{"compound": "cubic indium titanium oxide (In2Ti2O7)", "space_group": "Fd-3m", "method": "r²SCAN", "calculated energy band gap [eV]": 1.06}
{"compound": "B3AsP2", "space_group": "Cmc21", "method": "HSE06", "calculated energy band gap [eV]": 1.80}
{"compound": "BaLaCuO2(BO3)", "space_group": "P4bm", "method": "HSE06", "calculated energy band gap [eV]": 2.79}
{"compound": "tetragonal iron thiogallate", "space_group": "I-4", "method": "r²SCAN", "enthalpy of formation [eV atom⁻¹]": -0.74}
{"compound": "CuPS3", "space_group": "P42/mnm", "method": "r²SCAN+rVV10", "shear modulus [GPa]": 17, "modulus of elasticity [GPa]": 44}
{"compound": "ZnPd3F8", "space_group": "Cmmm", "system": "(100) surface", "method": "r²SCAN+rVV10", "ionization potential [eV]": 6.86}
{"compound": "Mg15Te4Se11", "space_group": "P21", "system": "(101) surface", "method": "r²SCAN", "E_surf [J m⁻²]": 0.44}
{"compound": "orthorhombic AcSmO2I2", "space_group": "Pmma", "method": "r²SCAN", "remark": "4f levels left out", "calculated energy band gap [eV]": 4.23}
{"compound": "monoclinic strontium tellurite", "space_group": "P2_1/c", "method": "r²SCAN+rVV10", "density ρ [g/cc]": 5.22, "energy above the convex hull of competing phases [meV per atom]": -4, "cohesive energy E_c [eV atom⁻¹]": 4.75, "measured": "SrTeO3 (phase not stated): density 4.82 g/cm³"}
{"compound": "2H-germanium", "system": "(20-21) surface plane", "method": "r²SCAN", "E_surf [J m⁻²]": 1.03, "measured": "Ge (Fd-3m): surface energy 1.06 J/m² ({111} implied)"}
{"compound": "rhombohedral niobium carbide (Nb7C6)", "space_group": "R-3m", "method": "r²SCAN", "volume per atom [Å³/atom]": 11.9}
{"compound": "N-phase sodium niobate", "method": "PBEsol", "incompressibility [GPa]": 115, "measured": "NaNbO3 (Pbcm): bulk modulus 157.5 GPa (298 K)"}
{"compound": "rhombohedral indium sulfide bromide", "space_group": "R3m", "system": "(11-26) surface plane", "method": "r²SCAN+rVV10", "E_surf [J m⁻²]": 0.45}
{"compound": "MgGa2Se4", "space_group": "Pnnm", "system": "Se vacancy", "method": "the study of a defect in HSE06 (with r²SCAN+rVV10's lattice and size correction)", "E_C − E_D (HSE06) [eV]": 1.51, "depth of the deepest anion vacancy level from the nearest band edge (HSE06) [eV]": 0.80}
{"compound": "trigonal sodium tin phosphide (NaSnP)", "space_group": "P3m1", "method": "HSE06", "calculated energy band gap [eV]": 1.15, "measured": "NaSnP (P63mc): band gap 0.95 eV (powder, diffuse reflectance)"}
{"compound": "trigonal aluminum niobium oxide (Al2Nb6O11)", "space_group": "P-3m1", "system": "(01-11) surface plane", "method": "r²SCAN", "remark": "may be polar", "E_surf [J m⁻²]": 1.78}